Calculated properties

Q: What does LDA (VWN) give for BiP (space group P-6m2) (remark: doubtful: it includes the strain energy of another functional's geometry)?
A: The energy relative to the R3m structure is 181.1 meV/atom.

Q: What does r2SCAN meta-GGA give for fluorite-type LuH2 (space group Fm-3m) (-1% biaxial strain in the (001) plane)?
A: The volume is 10.3 Å³ per atom.
In the lab, unstrained LuH2 (Fm-3m) shows a volume of 10.62 Å³/atom (diffraction).

Task: estimate the GLLB-SC result for cubic SrSnO3.
Answer: mean electron effective mass 0.24 electron masses

Task: estimate the DFT (PBE) result for ordered HgS0.6Se0.4 (space group R3m) (remark: without LO-TO splitting).
Answer: highest zone-center phonon frequency 253 cm⁻¹

Q: What does DFT (PBE) give for Cd2Zn3Se2Te3 (space group Cm)?
A: The hole mass (harmonic mean over directions) is 0.159 m_e.

Task: estimate the DFT (PBE) result for ordered NiGe0.25Si0.75 (space group R3) (-0.75% biaxial strain in the (10-10) plane).
Answer: density of states within about 0.2 eV of the Fermi level 0.354 states/eV per atom, energy relative to the unstrained cell 0.980 meV/atom and mean in-plane stress, positive in tension -1.679 GPa

Q: What does DFT-LDA give for ordered Ga0.8Al0.2N (space group I-4m2)?
A: The hole mass (harmonic mean over directions) is 0.442 m_e.

Task: estimate the DFT (PBE) result for Co2Cu (space group P4/mmm).
Answer: lowest optical phonon at the zone centre (negative if imaginary) -127.0 cm⁻¹

Q: What does PET-OMat-S (machine-learned potential) give for MnFePd3Ni3 (space group P-4m2)?
A: The formation energy is -0.12 eV per atom.

Task: estimate the DFT (PBE) result for ordered Ge0.375Si0.625 (space group Pm).
Answer: lattice constant a 6.800 Å, lattice constant b 3.929 Å, lattice constant c 12.97 Å, density 3.435 g/cm³, mean distance to the nearest neighbour 2.398 Å and β of the conventional cell 90.01 °

Task: estimate the DFT (PBE) result for Sr2Mn3P4 (space group Ibam).
Answer: lattice constant a 11.09 Å, lattice constant b 11.31 Å and lattice constant c 5.401 Å

Task: estimate the DFT (PBEsol) result for ordered InAs0.5Sb0.5 (space group R3m).
Answer: lattice constant a 4.463 Å, lattice constant c 43.70 Å, density 5.635 g/cm³, mean distance to the nearest neighbour 2.699 Å, shortest distance from In to its first shell of neighbours 2.633 Å and longest distance from In to its first shell of neighbours 2.828 Å

Q: What does DFT (PBEsol) give for Chevrel-phase Mo6SnS8 (-1.6% uniaxial strain along [0001])?
A: The volume is 17.8 Å³ per atom.
In experiments on unstrained Mo6SnS8 (R-3), the volume is 18.54 Å³/atom (diffraction).

Q: What does SCAN give for alpha-quartz-type FePO4 (remark: not the ground state; doubtful)?
A: The hole mass (harmonic mean over directions) is 3.830 m_e.

Task: estimate the DFT (PBEsol) result for LiLa2FeO6 (space group R-3) (+2.4% biaxial strain in the (0001) plane).
Answer: mean electron effective mass 1.17 electron masses

Q: What does DFT (PBE) give for NbW2MoSe8 (space group Pmm2) (remark: doubtful: the average over energy may be far from the value at the Fermi level itself, and can even change the other way)?
A: The density of states within about 0.4 eV of the Fermi level is 0.254 states/eV per atom.

Q: What does DFT (PBE) give for hexagonal BaTiO3 (space group P63/mmc)?
A: The lattice constant a is 5.775 Å, the lattice constant c is 14.07 Å, the density is 5.718 g/cm³, the mean distance to the nearest neighbour is 2.159 Å, the shortest distance from O to its first shell of neighbours is 1.972 Å and the longest distance from O to its first shell of neighbours is 2.011 Å.
In the lab, it shows a = 5.724, c = 13.965 Å (6H perovskite) and a density of 5.806 g/cm³ (hexagonal).

Task: estimate the DFT (PBE) result for Ag (space group Im-3m).
Answer: volume 18.0 Å³ per atom
In the lab, Ag (Fm-3m) shows a volume of 17.05 Å³/atom (293 K, diffraction).

Task: estimate the WC result for Au3In2Sn (space group C2/m) (remark: doubtful: it relaxed to a cell whose proportions differ from the given one's by over 8%).
Answer: volume 21.0 Å³ per atom

Task: estimate the DFT-LDA result for ordered NiGe0.375Si0.625 (space group Pm) (-2.25% biaxial strain in the (001) plane).
Answer: density of states within about 0.4 eV of the Fermi level 0.306 states/eV per atom

Q: What does DFT (PBEsol) give for CdMnSeTe (space group R3m) (no spin)?
A: The energy relative to the ferromagnetic start is 1548 meV per Mn atom.

Task: estimate the DFT (PBE) result for La2PN (space group P4/mmm) (remark: without LO-TO splitting).
Answer: highest zone-center phonon frequency 258 cm⁻¹

Q: What does SCAN give for Ba6ZrSnO2 (space group P4/mmm)?
A: The density of states within about 0.2 eV of the Fermi level is 1.154 states/eV per atom.

Q: What does MEAM (force field) give for MnFe5 (space group P2/m) (-1% biaxial strain in the (010) plane)?
A: The volume is 11.7 Å³ per atom.

Q: What does DFT (PBE) give for WTi3O8 (space group C2/m) (+1.5% biaxial strain in the (010) plane)?
A: The longest distance from Ti to its first shell of neighbours is 2.061 Å and the strain normal to the (010) plane is -1.007 %.

Task: estimate the DFT (PBE) result for delafossite CuInO2.
Answer: volume 14.3 Å³ per atom
In experiments on it, the volume is 13.60 Å³/atom (diffraction).

Task: estimate the r2SCAN meta-GGA result for Ta2RuN3 (space group P-6).
Answer: volume 11.3 Å³ per atom

Q: What does DFT (PBE) give for SnGe (space group Pmma) (remark: without LO-TO splitting)?
A: The highest zone-center phonon frequency is 219 cm⁻¹.

Task: estimate the DFT (PBE) result for WCrO6 (space group P4/n).
Answer: volume 14.2 Å³ per atom

Q: What does r2SCAN meta-GGA give for Ag2LiScCl6 (space group Fm-3m) (at 4.5 GPa)?
A: The calculated smallest direct gap is 2.295 eV.

Task: estimate the DFT (PBEsol) result for BaCu2S3 (space group Cmcm) (on the lattice of BaFe2S3).
Answer: density of states within about 0.4 eV of the Fermi level 0.683 states/eV per atom

Task: estimate the DFT (PBE) result for ScInGaN3 (space group P-3m1).
Answer: elastic constant C13 85.72 GPa, elastic constant C33 381.8 GPa, elastic constant C44 91.23 GPa, Poisson's ratio (Hill average) 0.278, longitudinal speed of sound in a polycrystal 6.914 km/s and transverse speed of sound in a polycrystal 3.835 km/s